When WO3 (space group R3c) is calculated with HSE06 hybrid DFT, the calculated smallest direct band-gap energy Eg,dir is 3.74 eV and the calculated Eg^SOC is 3.60 eV. When WO3 (P21/c) is measured, the smallest direct gap is 3.5 eV (direct optical gap, photoelectrochemical) and the band gap is 2.7 eV (n-type). We ran r2SCAN meta-GGA on AgIrS2 (space group P21/m) and found that its clamped-ion permittivity ε∞ computed with the r2SCAN functional is 10.93. When the (100) surface of MgBeSi2P4 (space group I-4) is calculated with r2SCAN meta-GGA, the surface energy σ is 1.0 J/m2. We ran r2SCAN meta-GGA on corundum-type O₃Ti₂ (space group R3̄c) and found that its modulus of elasticity in shear is 97 GPa and its Young's modulus E is 254 GPa. When O3Ti2 (R-3c) is measured, the shear modulus is 93.92 GPa (α-Al2O3 type, 300 K, Hill average of single-crystal constants, ultrasonic pulse). We ran r2SCAN+U on Ge₁₂Ni₇O₃₂Zn (space group Cm) and found that its heat of formation is -1.7 eV/atom. We ran r2SCAN+U on La2MoO6 (space group I41/acd) and found that its average volume per atom is 15 Å³/atom. When La2MoO6 (I-42m) is measured, the volume is 14.85 Å³/atom (diffraction). When Bi₃Nb₁₂O₃₆W (space group P1) is calculated with r2SCAN meta-GGA, the average volume per atom is 13 Å³/atom. When BaBiO₆SbSr (space group R3) is calculated with HSE06 hybrid DFT, the calculated smallest direct band-gap energy Eg,dir is 3.99 eV and the calculated Eg^SOC is 2.82 eV. We ran r2SCAN meta-GGA on Pt₂Ta (space group Cmcm) and found that its modulus of elasticity in shear is 85 GPa and its Young's modulus E is 231 GPa. When interstitial F in RbAg3Al2 (space group Cmcm) is calculated with r2SCAN meta-GGA, the single-atom fluorine binding energy in the host is 3.96 eV, the change in cell volume induced by one extra fluorine atom is 10.7 Å3 and the difference in total cell magnetic moment (with minus without one interstitial F atom) is 0.00 Bohr magnetons. When alpha-P₄S₃ is calculated with r2SCAN+rVV10, the mass density is 2.13 g/cc, the energy relative to the most stable decomposition products is 4 meV per atom and the atomisation energy per atom is 3.50 eV/atom. Experiment gives it a density of 2.03 g/cm³ (290 K, specific gravity at 17 C). When Nb₃Pd (space group Pm3̄n) is calculated with r2SCAN meta-GGA, the mass density is 9.23 g/cc, the energy relative to the most stable decomposition products is 25 meV per atom, the atomisation energy per atom is 6.01 eV/atom and the total DOS at the Fermi energy is 1.04 per eV per atom. When the (111) surface of YCu3V4O12 (space group Im-3) is calculated with r2SCAN meta-GGA, the DFT-r2SCAN adsorption energy of atomic hydrogen is -0.87 eV, the DFT-r2SCAN adsorption energy of atomic sulfur is -0.57 eV and the hydrogen adsorption energy minus sulfur adsorption energy with the r2SCAN meta-GGA functional is -0.30 eV. We ran r2SCAN meta-GGA on Hf36C (space group P-3m1) (no spin) and found that its mass density is 13.23 g/cc, its atomisation energy per atom is 6.52 eV/atom and its total DOS at the Fermi energy is 0.61 per eV per atom. When the (14-50) surface of La3Pd4 (space group R-3) is calculated with r2SCAN meta-GGA, the surface energy σ is 0.9 J/m2. We ran r2SCAN, against HSE06's band edges on F at an interstitial site (Fᵢ) in Ga₅La₃O₁₂ (space group Ia3̄d) and found that its donor transition level below the conduction band minimum is 2.98 eV, its trap depth of the deepest defect level, relative to the nearest band edge is 1.80 eV and its acceptor transition level relative to the valence band maximum is 1.80 eV. When Ba₂BiNbO₆ (space group R3̄) is calculated with HSE06 hybrid DFT, the calculated smallest direct band-gap energy Eg,dir is 3.14 eV. Measurements on Ba2BiNbO6 (double perovskite, R-3) find a smallest direct gap of 3.24 eV (film, UV-vis transmission and reflection). We ran r2SCAN meta-GGA on the (0001) surface of hexagonal Co₂Ge (space group P6₃/mmc) and found that its work function is 4.3 eV. When the (105) surface of Re2Al (space group I4/mmm) is calculated with RPBE, the work function is 4.4 eV. We ran HSE06 hybrid DFT on fergusonite NbO₄Sm (remark: 4f levels left out) and found that its calculated electronic band gap is 5.2 eV. In experiments on it, the band gap is 4.95 eV (monoclinic fergusonite, powder, UV-vis diffuse reflectance). When the (211) surface of A15 Nb₃Si (space group Pm3̄n) is calculated with DFT (PBEsol), the surface energy σ is 2.3 J/m2. We ran HSE06 hybrid DFT on Ba₃Nb₂O₉Sr (space group P6₃/m) and found that its calculated electronic band gap is 5.3 eV. When the (0001) surface of NiTe₄Zr₂ (space group P3̄m1) is calculated with r2SCAN+rVV10, the surface energy σ is 0.2 J/m2. We ran HSE06 hybrid DFT on Cd₂Te₃Zn (space group Cc) and found that its calculated smallest direct band-gap energy Eg,dir is 1.69 eV and its calculated Eg^SOC is 1.39 eV.